trigonal AlRhNi (P3m1) / MACE-MPA-0 (machine-learned potential) / bulk elastic modulus 168 GPa
monoclinic Al₂GaP₂N (Cm) / PET-OMat-S (machine-learned potential) / bulk elastic modulus 99 GPa
antifluorite Li₂Se (Fm-3m), -0.8% strain applied along the [001] axis / DFT-PBEsol / bulk elastic modulus 36 GPa
hexagonal Mo₂CAl (P-6m2) / SevenNet-l3i5 (machine-learned potential) / bulk elastic modulus 219 GPa
SrCa3S4 (Pm-3m) / DFT-PBEsol / bulk elastic modulus 59 GPa
hexagonal AuScC (P6₃mc) / DFT-PBEsol / bulk elastic modulus 133 GPa
tetragonal RuFeNb₂Sb₂ (P-4m2) / DFT-PBEsol / bulk elastic modulus 184 GPa
RbO3I (R3m) / DFT-PBEsol / bulk elastic modulus 28 GPa
hcp Zn, at 8 GPa / DFT-PBEsol / bulk elastic modulus 121 GPa [measured: Zn (hcp, P63/mmc) at ambient pressure: bulk modulus = 59.8 GPa (isothermal)]
orthorhombic MoNb (Cmme) / vdW-DF / bulk elastic modulus 202 GPa
rhombohedral AlF₃ / DFT-PBEsol / bulk elastic modulus 40 GPa [measured: bulk modulus = 53.06 GPa (powder, 295 K, diamond-anvil X-ray diffraction)]
rock-salt ScS / DFT-PBEsol / bulk elastic modulus 111 GPa
α-AlH₃, at 3 GPa / DFT-PBEsol / bulk elastic modulus 53 GPa [measured: AlH3 (R-3c) at ambient pressure: bulk modulus = 47.9 GPa (298 K, DAC XRD compression)]
hexagonal NbB₂ / PET-OMAD-S (machine-learned potential) / bulk elastic modulus 253 GPa
rock-salt MgSe (Fm-3m) / DFT-PBEsol / bulk elastic modulus 66 GPa [measured: bulk modulus = 62.8 GPa (powder, energy-dispersive X-ray diffraction under pressure)]
beta-Li₃Sb, -2.25% strain applied along the [111] axis / DFT-PBEsol / bulk elastic modulus 37 GPa
cubic PbSnSr₆O₂ (Fm-3m) / DFT-PBEsol / bulk elastic modulus 48 GPa
trigonal Zr₂HfC₂N (P3m1) / PET-OMAD-S (machine-learned potential) / bulk elastic modulus 230 GPa
TiB (Pnma) / DFT-PBEsol / bulk elastic modulus 218 GPa
fluorite CdF₂ (Fm-3m), at 5 GPa / DFT-PBEsol / bulk elastic modulus 134 GPa [measured: CdF2 (fluorite, Fm-3m) at ambient pressure: bulk modulus = 100.56 GPa (295 K, isothermal, ultrasonic pulse)]
trigonal WHf₂CN₂ (P3m1) / DFT-PBEsol / bulk elastic modulus 291 GPa
VZn3 (Pm-3m) / PET-OMAD-S (machine-learned potential) / bulk elastic modulus 132 GPa
cubic ordered GaSb₀.₇₅P₀.₂₅ (P-43m) / PET-OMAD-S (machine-learned potential) / bulk elastic modulus 54 GPa
CoCu2Al (P4/mmm) / PET-OMAD-S (machine-learned potential) / bulk elastic modulus 166 GPa